First-principles data

crystal; symmetry; case; theory; result; experimental value
lithium gallate (LiGaO2); No. 166; temperature: 300; Boltzmann equation in PET-MAD, on a structure that the potential relaxed and DFT didn't; "directionally averaged lattice contribution to the thermal conductivity at 300 K (MLFF + BTE) 9.94 W m-1 K-1; phonon thermal conductivity in the direction of highest conductivity at 300 K from Boltzmann transport calculations with an ML potential 12.08 W m-1 K-1; Boltzmann-transport lattice thermal conductivity κl along the poorest-conducting direction at 300 K from a machine-learned force field 5.66 W m-1 K-1; anisotropy factor κ_lat(max)/κ_lat(min) at T = 300 K from the BTE with MLIP force constants 2.13; isotopically pure mean κL at 300 K (MLIP, BTE) 10.06 W m-1 K-1; phonon ⟨Γ/ω⟩ at 300 K (MLIP, BTE) 3.78 %"; LiGaO2 (Pna21): thermal conductivity = 17 W/(m K) (single crystal, 295 K, 3-omega)
Ga; Pnnm; (010) surface; r²SCAN; surface formation energy 0.51 J m-2; Ga (Cmce): mean surface energy = 0.767 J/m² (283 to 293 K)
PdNiO2; No. 47; -; r2SCAN+U; "ρ 7.36 g/cm3; total density of states (TDOS) at EF 0.233 per eV per atom"; -
Li4Cu2Te3; P-3m1; -; r2SCAN+D4; computed energy band gap 0.60 eV; -